## HgPb4S3Se2 (I4/mmm)
PBE0 results
calculated minimum direct band gap: 1.796 eV

## Cs2SiF6 (Fm-3m)
sX-LDA results
calculated minimum direct band gap: 9.307 eV

## HSF (P212121)
rev-vdW-DF2 results
remark: doubtful: it relaxed to a cell whose proportions differ from the given one's by over 8%
calculated minimum direct band gap: 2.304 eV

## Al2Sc2YN5 (C2/m), (001)-plane biaxial strain: -1%
DFT-HSE06 results
calculated minimum direct band gap: 2.273 eV

## ordered In0.75Ga0.25S (Cm), (100)-plane biaxial strain: +2%
HSE06+D3(BJ) results
calculated minimum direct band gap: 1.325 eV

## In3Al2PSb4 (C2), +3% biaxial strain in the (001) plane, other dimensions held
evGW@r2SCAN results
calculated minimum direct band gap: 0.720 eV

## B3P2As (Pmm2), external pressure of 4 GPa
GLLB-SC results
calculated minimum direct band gap: 1.702 eV

## Cu2ZnTiS4 (I-4)
DFT-HSE06 results
calculated minimum direct band gap: 2.209 eV
isotropic shear modulus μ (Hill approximation): 23.66 GPa
VRH-averaged elastic modulus E: 64.24 GPa
C11: 96.07 GPa
C12: 62.58 GPa
C13: 65.23 GPa

## MgCd4STe4 (I-4m2)
B3PW91 results
calculated minimum direct band gap: 2.136 eV

## C6H8Al2O4 (P-1), external pressure of 6 GPa
LC-ωPBE results
calculated minimum direct band gap: 9.433 eV

## BaSrNb4O12 (P2/m), +2.4% biaxial strain in the (100) plane
DFT-HSE06 results
calculated minimum direct band gap: 4.399 eV
experiment: unstrained Ba0.5Sr0.5Nb2O6 (alloy, P4bm): smallest direct gap 4.4 eV (photoelectrolysis quantum efficiency)

## Ca6SiGeO2 (P4/mmm)
DFT-HSE06 results
calculated minimum direct band gap: 0.476 eV
isotropic shear modulus μ (Hill approximation): 55.18 GPa
VRH-averaged elastic modulus E: 128.4 GPa
C11: 136.8 GPa
C12: 27.04 GPa
C13: 27.05 GPa
experiment: Ca6SiGeO2 (alloy, Pnma): band gap 0.84 eV (diffuse reflectance)

## S (Pnnm)
vdW-DF3-opt2 results
calculated minimum direct band gap: 2.233 eV

## AgY5Se8 (I-4), +3.38% [001]/[100] shear strain
HSE12s results
calculated minimum direct band gap: 2.569 eV
median of the energy distribution of optical transitions: 5.267 eV

## RuO4 (C2/c), (100)-plane biaxial strain: -3%
PBE0 results
calculated minimum direct band gap: 4.228 eV

## Be2Cd3Se4Te (R3m)
DFT-HSE06 results
calculated minimum direct band gap: 0.934 eV
hole conductivity effective mass (directional harmonic mean): 0.376 m_0